First-principles data

- CsGeI3 [P4/mbm]: PET-MAD-S 1.6 (machine-learned potential) (remark: doubtful) atomic volume 41.9 Å³/atom; vs experiment: CsGeI3 (R3m): volume = 42.79 Å³/atom (293 K, diffraction)
- orthorhombic NiGe [Pnma]: DFT-LDA atomic volume 12.8 Å³/atom; vs experiment: volume = 13.40 Å³/atom (diffraction)
- fluorite CdF₂: r2SCAN meta-GGA atomic volume 13.0 Å³/atom; vs experiment: volume = 13.03 Å³/atom (diffraction)
- Au2 Ca1 Si2 [Fmmm]: DFT (PBE) atomic volume 19.2 Å³/atom; vs experiment: Au2 Ca1 Si2 (I4/mmm): volume = 18.70 Å³/atom (diffraction)
- B2 IrAl [Pm3̄m]: DFT-LDA atomic volume 13.1 Å³/atom
- Al1 Cu1 [R3̄m]: r2SCAN meta-GGA atomic volume 13.3 Å³/atom; vs experiment: Al1 Cu1 (C2/m): volume = 14.03 Å³/atom (diffraction)
- Ge1 Sb2 Se4 [R3m]: rev-vdW-DF2 atomic volume 26.0 Å³/atom
- Pt5PdSi3 [C2]: DFT (PBE) atomic volume 15.8 Å³/atom
- Al1 N3 Sc2 [Immm]: DFT (PBE) atomic volume 10.6 Å³/atom
- Co1 Ni1 [R3̄m]: SevenNet-0 (machine-learned potential) atomic volume 10.8 Å³/atom
- Cd4Se2STe [Pmm2]: PET-MAD-S 1.6 (machine-learned potential) atomic volume 29.4 Å³/atom
- chalcopyrite CuInSe₂ [I4̄2d]: DFT (PBE) atomic volume 25.5 Å³/atom; vs experiment: volume = 24.26 Å³/atom (diffraction)